At the DFT (r2SCAN) level, TiNi2In in Fm-3m (+0.75% biaxial strain in the (001) plane) shows a volume of 14.1 Å³ per atom. At the r2SCAN+rVV10 level, CdHgSeTe in No. 25 shows a volume of 31.8 Å³ per atom. According to DFT (PBEsol), γ'-MoC has a volume of 10.2 Å³ per atom. According to PBE+D3(BJ)+SOC, ZnPb in No. 187 has a volume of 24.1 Å³ per atom. According to MACE-MPA-0 (machine-learned potential), BaAl2NbO6 in No. 155 has a volume of 11.3 Å³ per atom. At the rev-vdW-DF2 level, NbReS2Se2 in P-6m2 shows a volume of 19.2 Å³ per atom. According to PBE+D3(BJ), B1 GaSb has a volume of 23.6 Å³ per atom. At the PET-OMat-S (machine-learned potential) level, IrMoNi2Si4 in Pm shows a volume of 13.4 Å³ per atom. According to DFT (PBE), AlPb2NbO6 in No. 25 has a volume of 12.7 Å³ per atom. At the DFT (PBEsol) level, LiOsO3 in No. 167 ((0001) in-plane biaxial strain of +1.5%) shows a volume of 9.9 Å³ per atom. According to rigid-ion Morse (force field), MgZn5O6 in No. 8 ((001) in-plane biaxial strain of +1.6%) has a volume of 11.8 Å³ per atom. According to GFN1-xTB (tight binding), WMoS3Se in Pm has a volume of 17.8 Å³ per atom. According to SevenNet-l3i5 (machine-learned potential), Cu2PbO2 in No. 15 has a volume of 15.8 Å³ per atom. Measurements on it find a volume of 15.08 Å³/atom (diffraction). According to MEAM (force field), Pt3Fe in P4/mmm (+3.6% biaxial strain in the (001) plane) has a volume of 14.4 Å³ per atom. Experimentally, unstrained Pt3Fe (Pm-3m) has a volume of 14.42 Å³/atom (diffraction). At the DFT (PBEsol) level, PbMg4SeTe4 in No. 160 shows a volume of 33.9 Å³ per atom. At the DFT (r2SCAN) level, Mg8S4Se3Te in No. 156 ((0001) in-plane biaxial strain of +1.5%) shows a volume of 25.6 Å³ per atom. According to DFT (PBE), ScAlN2 in R3m has a volume of 12.6 Å³ per atom. According to PET-OMAD-S+D3(BJ) (machine-learned potential), CuAu-ordered InGaP2 in No. 115 has a volume of 22.0 Å³ per atom. At the DFT (PBE) level, LaGdO3 in P3m1 (+2% biaxial strain in the (0001) plane) shows a volume of 15.8 Å³ per atom. At the MACE-MPA-0 (machine-learned potential) level, SnSi3C2Ge2 in No. 25 ((001) in-plane biaxial strain of +2%) (remark: doubtful: it relaxed to a cell whose proportions differ from the given one's by over 8%) shows a volume of 16.9 Å³ per atom. According to PET-OMat-S (machine-learned potential), RuCo in No. 65 has a volume of 12.9 Å³ per atom. At the PET-OMAD-S (machine-learned potential) level, Ca2SeTe in No. 166 ((10-10) in-plane biaxial strain of -2%) shows a volume of 27.4 Å³ per atom. According to Stillinger-Weber (force field), Zn3HgS3Se in No. 6 has a volume of 21.9 Å³ per atom. At the GFN1-xTB (tight binding) level, hcp Cu shows a volume of 14.0 Å³ per atom. As measured, Cu (Fm-3m) has a volume of 11.81 Å³/atom (diffraction).